DFT results

1. rubidium sodium hydride (RbNa2H3) [Immm]: r²SCAN volume per atom 18 A^3/atom
2. C3MoSi2 [P6_3mc]: r²SCAN+SOC formation energy per atom 0.0 eV atom⁻¹
3. yttrium platinum phosphide (YPt3P) [P4mm]: HSE theoretical energy gap 0.0 eV
4. LaCuO2 [P63/mmc], +1% biaxial strain in the (0001) plane: GGA-PBEsol strain-induced change in total energy 1.583 meV atom⁻¹, mean in-plane stress σ_∥ (positive = tensile) 1.704 GPa
5. α-O5V2 [Pmmn], (100)-plane biaxial strain: -1.5%: MS1 theoretical energy gap 2.1 eV; vs measured: unstrained O5V2 (orthorhombic layered (Pmmn)): optical gap = 2.38 eV (optical reflectance)
6. CoAgNi4Ga2 intermetallic [I4/mmm]: HSE electronic DOS in a window of about ±0.4 eV centered on the Fermi energy 0.284 states/eV per atom, spin polarization around the Fermi energy -24.81 %, highest phonon frequency at q = 0 for the cell used in the calculation 284.8 cm^-1, largest on-site spin moment 2.020 Bohr magnetons, excess enthalpy over a mechanical mixture of P4/mmm CoNi2Ga and P4/mmm AgNi2Ga 30.79 meV atom⁻¹
7. lithium cadmium phosphide (LiCdP) [R-3m]: GGA-PBEsol formation energy per atom -0.4 eV atom⁻¹
8. Ca3Se2Te [P-3m1]: HSE volume per atom 28 A^3/atom
9. AsBiCaO6 [P312]: HSE theoretical minimum direct energy gap 3.423 eV
10. BaIn2P2 [P63/mmc]: DD-RSH-CAM+SOC theoretical energy gap 0.6 eV
11. SrZrPt2Zn2 intermetallic [P-3m1]: r²SCAN formation energy per atom -0.8 eV atom⁻¹
12. Ba3O5Si [P-43m]: DFT-LDA formation energy per atom -3.3 eV atom⁻¹